DFT results

Within DFT-r2SCAN, ScMnCo2Si2 (201) (P2_1/m) is found to have an electron work function of 3.83 eV.

Ga2Al2SnO8 (C2/m) was studied in DFT-r2SCAN, where its compression modulus equals 168 GPa.

Mg3AuGa3 (C2/m) was studied in DFT-r2SCAN, where its current spin polarisation (positive for majority spin) equals 0.00 %, its lowest intraband plasma frequency over all polarization directions equals 3.95 eV, its maximum plasma frequency over all directions equals 7.02 eV, its resistivity scaling figure of merit ρ_0 × λ equals 16.4 10⁻¹⁶ Ω m², its (ρλ)_min (best transport axis) equals 10.4 10⁻¹⁶ Ω m² and its (ρλ)_max (worst axis) equals 25.9 10⁻¹⁶ Ω m².

NiZnAl4 (R-3m) was studied in DFT-PBEsol, where its elastic shear modulus equals 49 GPa and its elastic modulus equals 126 GPa.

Si4ON4 (Pmc2_1) was studied in DFT-HSE06, where its calculated band-gap energy equals 4.34 eV.

Within DFT-r2SCAN, YReCo (011) (Imma) is found to have a γ_surf of 2.27 J/m2.

Within Boltzmann equation in r2SCAN, ZnGe5As2 (P-4m2) (temperature: 300) is found to have a mean relative spectral width of the phonon modes at 300 K from Boltzmann transport theory at the r²SCAN level of 0.56 % and a wave-like tunneling fraction of the lattice thermal conductivity at 300 K from the Boltzmann transport equation with r2SCAN of 0.37 %.

Within DFT-r2SCAN, Ba2HgS3 (Pnma) (temperature: 300) is found to have a LTC in the direction of easiest heat flow at 300 K from the phonon Boltzmann equation at the r2SCAN level of 1.51 W/(m·K), an average lattice thermal conductivity κ_L at 300 K without isotope scattering (Boltzmann transport equation, r2SCAN) of 1.14 W/(m·K), a r2SCAN BTE 4ph share of heat-carrying phonon scattering at T = 300 K of 7.8 %, a r2SCAN BTE mean free path Λ_50 at 50% thermal conductivity accumulation at 300 K of 23.8 nm, a r2SCAN phonon thermal conductivity in the a direction at 300 K from Boltzmann transport theory of 1.02 W/(m·K) and a BTE-calculated b-direction phonon thermal conductivity κ_ph at 300 K in r2SCAN of 1.51 W/(m·K).

Within DFT-r2SCAN, ScTi2B4C (P6_3/mmc) is found to have a r2SCAN plasma frequency of 4.16 eV, a r2SCAN square-wire resistivity ρ (w = 8 nm, T = 300 K) of 27.0 uOhm cm, a phonon-limited resistivity at 77 K from the Ziman formula (r2SCAN) of 0.25 uOhm cm, an electron mean free time in the Drude model at 300 K of 26.6 fs, a r2SCAN phonon-limited TCR at 300 K of 0.560 % per K and a resistivity anisotropy ρ_max/ρ_min (r2SCAN) of 1.14.

K2BaBeI6 (Cmc21) was studied in DFT-HSE06, where its calculated band-gap energy equals 4.64 eV.

K5Sr2O2 (P4/mmm) was studied in DFT-r2SCAN, where its E_form equals -1.25 eV atom⁻¹.

CaSnTe2 (R-3m) was studied in DFT-r2SCAN, where its density ρ equals 5.22 g/cm3, its energy relative to competing phases equals 50 meV atom⁻¹ and its cohesive energy E_c equals 3.52 eV atom⁻¹.

Within r2SCAN+rVV10, Mo2C8O2NCl4 (Cmmm) is found to have a V/N of 14.1 Å^3/atom.

Within the Bethe-Salpeter equation (on r2SCAN's bands, from G0W0's gap), BaSbF5 (Pbcm) (gap: G0W0) is found to have a calculated energy of the lowest optically active exciton (with E_g from G0W0) of 6.91 eV.

Within DFT-r2SCAN, Dy2MgGe2 (P4/mbm) is found to have a compression modulus of 80 GPa.

Within r2SCAN+U, Ba2MnTaO6 (I4/mmm) is found to have a calculated smallest direct band-gap energy E_g,dir of 1.35 eV.

La2BiV3O12 (P-1) was studied in DFT-r2SCAN, where its V/N equals 13.2 Å^3/atom.

Cr4RuC4 (R3m) was studied in DFT-r2SCAN (remark: the magnetic order is undecided), where its net spin moment equals 0.00 μB per atom.

The (201) surface of CaIn4Se7 (C2) was studied in DFT-r2SCAN, where its γ_surf equals 0.38 J/m2.

BaSrAg4 (P6/mmm) was studied in DFT-r2SCAN, where its net spin moment equals 0.00 μB per atom.

NiNb2O6 (P2_1/c) was studied in r2SCAN+U (remark: without LO-TO splitting), where its highest phonon wavenumber at q = 0 (without LO–TO splitting) equals 864 cm-1. Experimentally, NiNb2O6 (columbite, orthorhombic, Pbcn) has a highest zone-centre phonon of 882 cm⁻¹ (powder, 300 K, micro-Raman).

Within a learned potential, harmonic, on a structure that the potential relaxed and DFT didn't, MoO2F2 (R-3c) is found to have a frequency of the softest zone-centre optic mode with a machine-learning interatomic potential (negative when imaginary) of -38 cm-1, a highest Γ-point phonon frequency without LO-TO splitting (machine-learning potential) of 1053 cm-1, a lowest cell-doubling zone-boundary phonon frequency (MLIP, imaginary modes shown as negative) of -36 cm-1, a most negative phonon frequency (MLIP, 0 if no imaginary modes) of -38 cm-1 and a highest phonon wavenumber calculated with a machine-learning force field of 1053 cm-1.

Within derived from HSE06, and from the Bethe-Salpeter equation (on r2SCAN's bands, from G0W0's gap), with any spin-orbit correction, SrZnO2 (Pnma) is found to have a spin-orbit-corrected transition energy of the lowest dipole-allowed exciton of 4.14 eV.

Within r2SCAN+U+rVV10, HfV2O7 (Pa-3) is found to have a compression modulus of 71 GPa.